Computed values

Mn1 Pd1 Y1 (Pmma) by PBEsol (remark: not the ground state; doubtful; without LO-TO splitting) -> highest-frequency Γ mode without LO–TO splitting 395 cm^-1
Ag1 Cs4 O2 Rb1 Se1 (P4/mmm) by SevenNet-l3i5 (machine-learned potential) (remark: without LO-TO splitting) -> highest-frequency Γ mode without LO–TO splitting 516 cm^-1
Co1 Ir2 Ni13 (P4/mmm) by r2SCAN (remark: without LO-TO splitting) -> highest-frequency Γ mode without LO–TO splitting 308 cm^-1
Co3 Mn1 (P-6m2) by PET-OMat-S (machine-learned potential) (remark: without LO-TO splitting) -> highest-frequency Γ mode without LO–TO splitting 261 cm^-1
Pb3 S1 Se4 Sn2 (R3m) by PET-OMat-S (machine-learned potential) (remark: without LO-TO splitting) -> highest-frequency Γ mode without LO–TO splitting 194 cm^-1
Ag1 Al5 Co1 (R3m) by EAM (force field) (remark: doubtful: it relaxed to a cell whose proportions differ from the given one's by over 8%; without LO-TO splitting) -> highest-frequency Γ mode without LO–TO splitting 298 cm^-1
YLuBi2 (P4/mmm), on the lattice of YUBi2 by r2SCAN (remark: without LO-TO splitting) -> highest-frequency Γ mode without LO–TO splitting 130 cm^-1
Pd3Au4 (Immm) by EAM (force field) (remark: without LO-TO splitting) -> highest-frequency Γ mode without LO–TO splitting 161 cm^-1
half-Heusler MgCuSb (F-43m), -1.5% biaxial strain in the (001) plane by PBEsol (remark: without LO-TO splitting) -> highest-frequency Γ mode without LO–TO splitting 231 cm^-1
Ba1 Br1 P1 Sr1 (R3m) by PBEsol (remark: without LO-TO splitting) -> highest-frequency Γ mode without LO–TO splitting 225 cm^-1
ZrIr3Ge2Si2 (Pm) by MACE-MPA-0 (machine-learned potential) (remark: without LO-TO splitting) -> highest-frequency Γ mode without LO–TO splitting 413 cm^-1
orthorhombic perovskite magnesium metagermanate by rigid-ion Morse (force field) (remark: without LO-TO splitting) -> highest-frequency Γ mode without LO–TO splitting 914 cm^-1; vs measured: MgGeO3 (R-3): highest zone-centre phonon 722 cm⁻¹ (powder, Raman and infrared spectroscopy)
La6 O12 U1 (R-3), biaxially strained by +1% in the (0001) plane by r2SCAN (remark: without LO-TO splitting) -> highest-frequency Γ mode without LO–TO splitting 687 cm^-1
Co5 Ge2 Ni2 Si2 (P3m1) by MACE-MPA-0 (machine-learned potential) (remark: without LO-TO splitting) -> highest-frequency Γ mode without LO–TO splitting 374 cm^-1
Mg2SnO4 (I-42d) by PBEsol (remark: without LO-TO splitting) -> highest-frequency Γ mode without LO–TO splitting 680 cm^-1
Ag1 Cu1 Fe2 Li6 (Cm) by PET-OMat-S (machine-learned potential) (remark: without LO-TO splitting) -> highest-frequency Γ mode without LO–TO splitting 429 cm^-1
C18H18Br2N2O2 (P-1), P = 2 GPa by r²SCAN+D3(BJ) (remark: without LO-TO splitting) -> highest-frequency Γ mode without LO–TO splitting 3410 cm^-1
Co6 Ta1 Ti5 (Cmmm) by PET-OMat-S (machine-learned potential) (remark: without LO-TO splitting) -> highest-frequency Γ mode without LO–TO splitting 304 cm^-1
TiRu (Pm-3m), on the lattice of TiCo by PBEsol (remark: without LO-TO splitting) -> highest-frequency Γ mode without LO–TO splitting 290 cm^-1
Cr2 Cu1 O6 Sn1 (R3) by SevenNet-0 (machine-learned potential) (remark: without LO-TO splitting) -> highest-frequency Γ mode without LO–TO splitting 563 cm^-1
BaCaCo2O8 (C2) by CHGNet 0.3.0 (machine-learned potential) (remark: without LO-TO splitting) -> highest-frequency Γ mode without LO–TO splitting 730 cm^-1
C10H10Cl4N2Pt (C2/m), at 3 GPa by rVV10 (remark: without LO-TO splitting) -> highest-frequency Γ mode without LO–TO splitting 3175 cm^-1
C1 Cu6 Hf2 (Fm-3m) by PBEsol (remark: without LO-TO splitting) -> highest-frequency Γ mode without LO–TO splitting 434 cm^-1
CH6F6N3As (R-3m), at 6 GPa by HSE06+D3(BJ) (remark: without LO-TO splitting) -> highest-frequency Γ mode without LO–TO splitting 3769 cm^-1